formula	space group	method	remark	net magnetization [μB/atom]	measured
monoclinic Co3Nb2MgSb3	Cc	PBE	-	0.0	-
rhombohedral Tl2SrSe2O8	R-3m	r²SCAN	-	0.0	-
cubic PdCs2F6	Fm-3m	r2SCAN+rVV10	-	0.0	-
hexagonal Pt3Co	P6_3/mmc	PBE	-	0.8	Co0.25Pt0.75 (Pm-3m): saturation moment per atom = 0.7 μB
monoclinic TiScSi2	P2_1/m	r²SCAN	-	0.0	-
monoclinic NiFeO5P	C2/c	PBE+U	-	0.0	-
triclinic Pt2ThLu	P-1	r²SCAN	-	0.0	-
pyrite-type PtP2	Pa-3	r2SCAN+rVV10	-	0.0	-
rhombohedral Mg2Ca3	R-3m	r2SCAN+rVV10	-	0.0	-
triclinic SnB6O4N4	P1	r²SCAN	-	0.0	-
cubic Mn3Be3S2O12	Ia-3d	r2SCAN+U	-	0.0	-
monoclinic V2CsF7	P2/c	r2SCAN+U	the magnetic order is undecided	0.4	-
tetragonal Pt2SmO4	I4_1/a	PBE	4f moments left out	0.0	-
hexagonal CrB2	P-6m2	PBE	-	0.0	-
NaZnMnI5	R3	r²SCAN	-	0.0	-
orthorhombic IrPdCs2O4	Amm2	r²SCAN	-	0.0	-
cubic InKBr2	Fm-3m	r2SCAN+rVV10	-	0.0	-
Ruddlesden–Popper Ti3Gd2Na2O10	-	r²SCAN	-	0.0	-
hexagonal CaBa2Li2CsF9	P6_3/mmc	r²SCAN	-	0.0	-
Rb4LiCuO4	C2/m	r²SCAN	-	0.0	-
NaMnTe2	P312	r²SCAN	-	1.0	-
AgBO2	P21/c	r2SCAN+rVV10	-	0.0	-
monoclinic MgCl2·H2O	P2_1	rev-vdW-DF2	-	0.0	-
triclinic NaI·2H2O	P-1	r2SCAN+rVV10	-	0.0	-